Simulation summary

| crystal | space group | functional | result | observed |
|---|---|---|---|---|
| Zn₃HfTaN₅ | P2₁, #4 | DFT-HSE06 | computed least direct gap 4.14 eV | - |
| VO | P6₃/mmc, #194 | r²SCAN+U | volume 10.0 Å³/atom | VO (Fm-3m): volume 8.74 Å³/atom (diffraction) |
| LiAlSbI₇ | P2₁, #4 | DFT-HSE06 | computed band gap 2.79 eV | - |
| Ti₂MnCo₅B₂ | P4/mbm, #127 | DFT-PBE | energy of formation -0.48 eV/atom | - |
| Al3Cr5O12 | R3 | r²SCAN+U | volume 9.3 Å³/atom | - |
| FeRuIr | Amm2, #38 | DFT-r2SCAN | density 14.53 g/cm³; cohesive energy 6.05 eV/atom; states at Fermi level 0.644 per eV per atom | - |
| Nd₃Ta₂N₆ | I4/mmm, #139 | DFT-r2SCAN | energy of formation -1.59 eV/atom | - |
| PaBO₄ | I4₁/a, #88 | r²SCAN+rVV10 | density 8.55 g/cm³; energy above competing phases 128 meV/atom; cohesive energy 7.31 eV/atom | - |